Simulation summary

When Br$_3$Cs$_2$I$_3$Mo in #164 (-1% biaxial strain in the (0001) plane) is calculated with r2SCAN, the electronic density of states near the Fermi level (within about 0.4 eV) is 0.483 states/eV per atom, the spin polarization near E$_F$ is 76.06 %, the maximum local spin moment is 1.909 Bohr magnetons, the strain energy E$_s$ is 1.022 meV per atom and the mean in-plane stress σ$_∥$ (positive = tensile) is -0.351 GPa. When Se$_2$Sn$_3$Te$_4$Zn$_3$ in #12 is calculated with PBEsol, the electronic density of states near the Fermi level (within about 0.4 eV) is 0.265 states/eV per atom. When Ni$_7$Zn$_3$ in #12 (no spin) is calculated with optB86b-vdW, the electronic density of states near the Fermi level (within about 0.4 eV) is 1.163 states/eV per atom. We ran MS0 on ZrCo2Al in P4/mmm (P4/mmm order with 33% unlike pairs) and found that its electronic density of states near the Fermi level (within about 0.4 eV) is 0.793 states/eV per atom. When CrOsRu$_4$Ta$_6$ in #71 (at 3 GPa) is calculated with r²SCAN+SOC, the electronic density of states near the Fermi level (within about 0.4 eV) is 0.807 states/eV per atom. We ran r²SCAN+SOC on AgAu$_7$CuSn$_2$ in #8 (-2.25% uniaxial strain along [100]) and found that its electronic density of states near the Fermi level (within about 0.4 eV) is 0.306 states/eV per atom. When CoFe$_5$Zn$_2$ in #55 is calculated with PBEsol, the electronic density of states near the Fermi level (within about 0.4 eV) is 0.811 states/eV per atom and the maximum local spin moment is 2.452 Bohr magnetons. We ran LDA on C14 Cr$_2$Ti (-1.5% biaxial strain in the (10-10) plane) and found that its electronic density of states near the Fermi level (within about 0.4 eV) is 0.768 states/eV per atom. We ran r2SCAN on Mo$_6$NbTa$_5$ in #71 (on the lattice of NbW5Mo6) and found that its electronic density of states near the Fermi level (within about 0.4 eV) is 0.657 states/eV per atom. We ran r2SCAN on AlCeNiSi$_3$ in #63 and found that its electronic density of states near the Fermi level (within about 0.4 eV) is 0.697 states/eV per atom. We ran r2SCAN on Ba$_4$Co$_4$Ge$_3$Si in #107 (+0.5% biaxial strain in the (001) plane) and found that its electronic density of states near the Fermi level (within about 0.4 eV) is 0.700 states/eV per atom, its strain energy E$_s$ is 0.413 meV per atom and its mean in-plane stress σ$_∥$ (positive = tensile) is 0.459 GPa. We ran HLE17 on Co$_2$GaHf$_2$InIr$_2$ in #115 (P-4m2 order with 67% unlike pairs) and found that its electronic density of states near the Fermi level (within about 0.4 eV) is 0.686 states/eV per atom. We ran PBEsol on NiP$_2$Si in #160 and found that its electronic density of states near the Fermi level (within about 0.4 eV) is 0.393 states/eV per atom and its relative energy vs. P$\bar{4}$m2 ordering is 28.90 meV per atom. When Ga$_5$Mn$_2$ in #127 is calculated with PBEsol, the electronic density of states near the Fermi level (within about 0.4 eV) is 0.454 states/eV per atom, the spin polarization near E$_F$ is -21.37 % and the maximum local spin moment is 2.077 Bohr magnetons. When Ga5Mn2 (P4/mbm) is measured, the ordered moment is 1.777 μB (for Mn, neutron diffraction). When Ir$_3$Mn$_4$PtRh$_4$Si$_4$ in #215 is calculated with PBEsol, the electronic density of states near the Fermi level (within about 0.4 eV) is 0.614 states/eV per atom, the spin polarization near E$_F$ is -16.80 % and the maximum local spin moment is 3.621 Bohr magnetons. When Sc2RuAu in P42/mmc is calculated with r2SCAN, the electronic density of states near the Fermi level (within about 0.4 eV) is 0.457 states/eV per atom.